With SOGGA, we obtain for Ta2Ge (I4/mmm) (on the lattice of Ta2Sn) a lowest optical phonon at the zone centre (negative if imaginary) of 133.5 cm⁻¹.
Calculations on Al2NP (P-4m2) (-2.4% uniaxial strain along [100]) with DFT-PBEsol yield a lattice constant c of 4.955 Å, a density of 2.805 g/cm³, a mean distance to the nearest neighbour of 2.048 Å, a shortest distance from Al to its first shell of neighbours of 1.961 Å, a longest distance from Al to its first shell of neighbours of 1.982 Å and a mean transverse strain of 0.819 %.
Calculations on L12 PtPd$_{3}$ with RPA@PBEsol (remark: doubtful: it includes the strain energy of another functional's geometry) yield a formation energy of -0.03 eV/atom.
Calculations on Cs$_{3}$K$_{2}$AuSb$_{2}$ (R$\bar{3}$m, #166) with DFT-PBEsol yield a calculated smallest direct gap of 1.416 eV.
With DFT-HSE06, we obtain for Ni2AuGa (P4/mmm) a density of states within about 0.2 eV of the Fermi level of 0.179 states/eV per atom, a mean Fermi velocity of 4.304 10⁵ m/s, a shear modulus (Hill average) of 75.10 GPa, a Young's modulus (Hill average) of 197.4 GPa, an elastic constant C11 of 258.8 GPa and an elastic constant C12 of 116.7 GPa.
With DFT (LDA), we obtain for LiAgAl$_{2}$S$_{4}$ (I$\bar{4}$, #82) a volume of 19.5 Å³/atom.
Calculations on Rb$_{2}$InScS$_{4}$ (P$\bar{3}$m1, #164) with optB86b-vdW yield a calculated smallest direct gap of 2.136 eV.
With RPA@PBEsol, we obtain for MoVS$_{3}$Se (P3m1, #156) (remark: doubtful: it includes the strain energy of another functional's geometry) a formation energy of -0.95 eV/atom.
Calculations on In$_{3}$BSbAs$_{3}$ (R3m, #160) with PET-OMat-S (machine-learned potential) (remark: without LO-TO splitting) yield a highest zone-center phonon frequency of 566 cm-1.
With HSEsol, we obtain for FeS (ferrous sulfide) (P6$_{3}$/mmc, #194) (remark: doubtful) a calculated band gap of 0.65 eV. Experimentally, FeS (phase not stated) has a band gap of 0.1 eV.
With DFT-r2SCAN, we obtain for NaLiIn2Te4 (I-4) a lattice constant a of 6.808 Å, a lattice constant c of 12.46 Å, a density of 4.430 g/cm³, a mean distance to the nearest neighbour of 2.836 Å, a shortest distance from In to its first shell of neighbours of 2.802 Å and a longest distance from In to its first shell of neighbours of 2.815 Å.
With DFT (LDA), we obtain for In$_{2}$S$_{3}$ (indium(III) sulfide) (R$\bar{3}$c, #167) (+3% shear, axes [0001] and [1$\bar{1}$00]) a calculated smallest direct gap of 0.618 eV. When unstrained In2S3 (β, I41/amd) is measured, the smallest direct gap is 2.03 eV (300 K, optical).
With PBEsol+U, we obtain for cubic BaFeO$_{3}$ (Pm$\bar{3}$m, #221) (under 6 GPa pressure) a net magnetic moment of 0.82 μB/atom. Experimentally, BaFeO3 (cubic perovskite, Pm-3m) at ambient pressure has a saturation moment per atom of 0.7 μB (powder, in a saturating field, magnetisation).
Calculations on PtNiGe$_{2}$Si$_{2}$ (R$\bar{3}$m, #166) with DFT-r2SCAN yield a lattice constant a of 4.059 Å, a lattice constant c of 19.80 Å, a density of 8.027 g/cm³, a mean distance to the nearest neighbour of 2.442 Å, a shortest distance from Si to its first shell of neighbours of 2.411 Å and a longest distance from Si to its first shell of neighbours of 2.506 Å.
With PET-OMAD-S (machine-learned potential), we obtain for BeAg2SnTe4 (I-42m, #121) (applied [100]–[001] shear of +2.25%) (remark: without LO-TO splitting) a highest zone-center phonon frequency of 457 cm-1.
Calculations on ordered SiS$_{0.5}$Te$_{1.5}$ (Cm, #8) with r2SCAN+D3(BJ) yield a lowest optical phonon at the zone centre (negative if imaginary) of 45.80 cm⁻¹.
Calculations on Mg$_{2}$ZnAs$_{2}$ (P3m1, #156) (-2.25% biaxial (0001) strain at constant perpendicular cell length) with PET-MAD-S 1.6 (machine-learned potential) yield an energy relative to the unstrained cell of 11.36 meV/atom and a mean in-plane stress, positive in tension of -4.228 GPa.
With DFT-PBEsol, we obtain for ordered In$_{0.6}$Al$_{0.4}$As (I$\bar{4}$m2, #119) (at the lattice parameters of In$_{3}$Al$_{2}$P$_{5}$) (remark: without LO-TO splitting) a highest zone-center phonon frequency of 389 cm-1.
Calculations on Hf2RuZn (Fm-3m) with RPA@r2SCAN yield a formation energy of -0.38 eV/atom.
With MACE-MPA-0 (machine-learned potential), we obtain for Si2Ge3C (Imm2) (+1.5% shear strain between [010] and [100]) an energy relative to the unstrained cell of 0.304 meV/atom and a shear stress of 0.364 GPa.
With DFT-PBEsol, we obtain for Mo$_{2}$RhNi (Pmmm, #47) a formation energy of -0.10 eV/atom.
With DFT-r2SCAN, we obtain for ordered Ga$_{2.5}$Al$_{0.5}$N$_{2}$As (P3m1, #156) a volume of 14.5 Å³/atom.
Calculations on Ge3Si5 (R3m) (+0.8% uniaxial strain along [0001]) with DFT-HSE06 yield a lowest optical phonon at the zone centre (negative if imaginary) of 65.26 cm⁻¹.
With PBEsol+D3(BJ), we obtain for Ca$_{6}$S$_{5}$Se (C2/m, #12) (under 4 GPa pressure) a calculated smallest direct gap of 2.815 eV.